First-principles data

Crystal & Space group & System & experiment & Method & Remark & Result \\
\hline
monoclinic Ta$_{3}$VO$_{10}$ & Pm, #6 & -0.8% biaxial strain in the (001) plane & - & DFT (PBEsol) & - & longest Ta bond length in the first coordination shell 2.251 angstrom; out-of-plane strain normal to (001) 0.617 % \\
monoclinic BiSbTe$_{3}$ & C2, #5 & - & - & DFT-LDA & - & calculated VBM–CBM gap 0.00 eV \\
TaNbCN & Pm & - & - & r2SCAN meta-GGA & - & cell length a 5.705 angstrom; cell length b 3.262 angstrom; lattice constant c 5.852 angstrom; mass density 9.146 g/cm³; mean distance to the closest neighbouring atom 2.034 angstrom; β (conventional cell) 90.77 ° \\
rutile TiO2 & P42/mnm & -1.5% biaxial strain in the (001) plane & unstrained TiO2 (rutile, P42/mnm): smallest direct gap = 3.2 eV & HSEsol & - & calculated minimum direct band gap 3.378 eV \\
orthorhombic WMo & Cmmm, #65 & +1.5% biaxial strain in the (010) plane, other dimensions held & - & DFT (PBE) & without LO-TO splitting & highest optical phonon frequency at Γ 227 cm^-1 \\
trigonal Ga$_{2}$AlSb$_{3}$ & P3m1, #156 & - & - & HSE06@PBE & - & calculated VBM–CBM gap 0.91 eV \\
rhombohedral CoNi$_{2}$Cu$_{2}$ & R$\bar{3}$m, #166 & -1% biaxial strain in the (0001) plane & - & DFT (PBEsol) & - & magnetization M 0.53 μB/atom \\
monoclinic Sn$_{4}$S$_{7}$Se & Pm, #6 & +3% uniaxial strain along [100], other dimensions held & - & r²SCAN+rVV10 & - & calculated VBM–CBM gap 0.97 eV \\
BiSbSe$_{3}$ & - & freestanding sheet & - & PBE0@PBE & doubtful & conduction band minimum below the vacuum level 4.62 eV \\
cubic Mg$_{3}$Cd & Pm$\bar{3}$m, #221 & - & Mg3Cd (P63/mmc): Debye temperature = 290 K (calorimetric, low-temperature limit) & PBE+U & - & C$_{44}$ 20.04 GPa; Voigt-Reuss-Hill Poisson ratio ν$_{VRH}$ 0.327; polycrystalline longitudinal sound velocity 4.140 km/s; polycrystalline shear wave velocity 2.100 km/s; Debye characteristic temperature from elastic data 249.6 K \\
cubic Ba$_{2}$PtCdC$_{6}$ & Fm$\bar{3}$m, #225 & - & - & MACE-MPA-0 (machine-learned potential) & - & volume per atom 17.9 Å^3/atom \\
rhombohedral HfTaC$_{2}$ & R$\bar{3}$m, #166 & - & - & r2SCAN meta-GGA & - & DOS near E$_{F}$ (about ±0.2 eV) 0.266 states/eV per atom; mean magnitude of the group velocity on the Fermi surface 7.873 10⁵ m/s \\
alpha-Sr$_{2}$VO$_{4}$ & - & - & - & optB86b-vdW & - & magnetization M 0.12 μB/atom \\
rhombohedral Li$_{2}$Ni$_{3}$SbO$_{8}$ & R$\bar{3}$m, #166 & +4.5% biaxial strain in the (0001) plane & - & DFT (PBEsol) & - & out-of-plane strain normal to (0001) -3.077 % \\
pre-perovskite PbTiO$_{3}$ & - & -2.25% biaxial strain in the (110) plane, other dimensions held & - & MACE-MPA-0 (machine-learned potential) & - & strain energy 8.091 meV/atom; avg. in-plane stress (+ = tension) -3.938 GPa \\
orthorhombic Sr$_{2}$SnTiO$_{6}$ & Amm2, #38 & - & - & DFT (PBE) & - & formation energy -2.64 eV/atom \\
hexagonal CdBi$_{2}$ & P6/mmm, #191 & - & - & DFT (PBE) & without LO-TO splitting & highest optical phonon frequency at Γ 77 cm^-1 \\
zincblende ZnS & - & - & - & AM05 & doubtful: it includes the strain energy of another functional's geometry & relative energy vs. the R3m polymorph -1.85 meV/atom \\
hexagonal NbMoS$_{4}$ & P$\bar{6}$m2, #187 & - & - & PBE+D3(BJ) & - & cell length a 3.224 angstrom; lattice constant c 11.95 angstrom; mass density 4.895 g/cm³; mean distance to the closest neighbouring atom 2.431 angstrom \\
Zn4S3Se & Pm & +1.5% uniaxial strain along [001] & - & PET-OMat-S (machine-learned potential) & - & strain energy 1.187 meV/atom; σ (uniaxial, tension positive) 1.232 GPa \\
tetragonal Fe$_{2}$Co$_{3}$Pd$_{3}$ & P4mm, #99 & - & - & DFT (PBEsol) & - & mass density 10.21 g/cm³; mean distance to the closest neighbouring atom 2.505 angstrom; cell length a 3.711 angstrom; lattice constant c 7.176 angstrom; average distance from the Pd site to its 12 nearest neighbors 2.654 angstrom \\
Nb2S3Se & R3m & - & - & r²SCAN+rVV10 & - & DOS near E$_{F}$ (about ±0.2 eV) 0.846 states/eV per atom \\
hexagonal diamond Si & P63/mmc & +1% uniaxial strain along [1-100], other dimensions held & unstrained Si (4-layer polytype, P63/mmc): highest zone-centre phonon = 516 cm⁻¹ (powder, Raman at room temperature) & SCC-DFTB (tight binding) & without LO-TO splitting & highest optical phonon frequency at Γ 506 cm^-1 \\
trigonal PdPt$_{2}$ & P$\bar{3}$m1, #164 & on the lattice of PdNi2 & - & DFT (PBEsol) & doubtful & DOS near E$_{F}$ (about ±0.2 eV) 1.235 states/eV per atom \\
rhombohedral ScRuFe$_{2}$O$_{6}$ & R3, #146 & - & - & DFT (PBE) & - & DOS near E$_{F}$ (about ±0.2 eV) 0.428 states/eV per atom; spin polarisation near the Fermi level -77.69 %; maximum local spin moment 3.609 Bohr magnetons \\
rhombohedral SnHgS$_{2}$ & R3m, #160 & - & - & r²SCAN+rVV10 & - & formation energy -0.27 eV/atom \\
trigonal B$_{2}$NP & P3m1, #156 & - & - & DFT (PBEsol) & - & frequency of the lowest Γ-point optical mode (negative values denote imaginary frequencies) 265.4 cm^-1 \\
SrTiO3 & P63/mmc & - & SrTiO3 (Pm-3m): band gap = 3.24 eV (powder, diffuse reflectance) & PBEsol+U & - & calculated VBM–CBM gap 2.06 eV \\
orthorhombic BaSrCa$_{2}$Sn$_{2}$ & Pmn2$_{1}$, #31 & +1.8% shear strain between [001] and [100] & - & DFT-LDA & doubtful: the gap is so narrow that the bands may be inverted & harmonic average of the effective mass of holes over crystal directions 0.359 m_0 \\
hexagonal Ag$_{2}$CuSn & P$\bar{6}$m2, #187 & at 4 GPa & - & r²SCAN+rVV10 & - & DOS near E$_{F}$ (about ±0.2 eV) 0.304 states/eV per atom \\
BaCaMg2O4 & P4/mmm & - & - & MACE-MPA-0 (machine-learned potential) & - & bulk modulus B 88 GPa \\
rhombohedral AgBiSe$_{2}$ & R$\bar{3}$m, #166 & +2.4% uniaxial strain along [11-20] & - & DFT (PBEsol) & without LO-TO splitting & highest optical phonon frequency at Γ 154 cm^-1 \\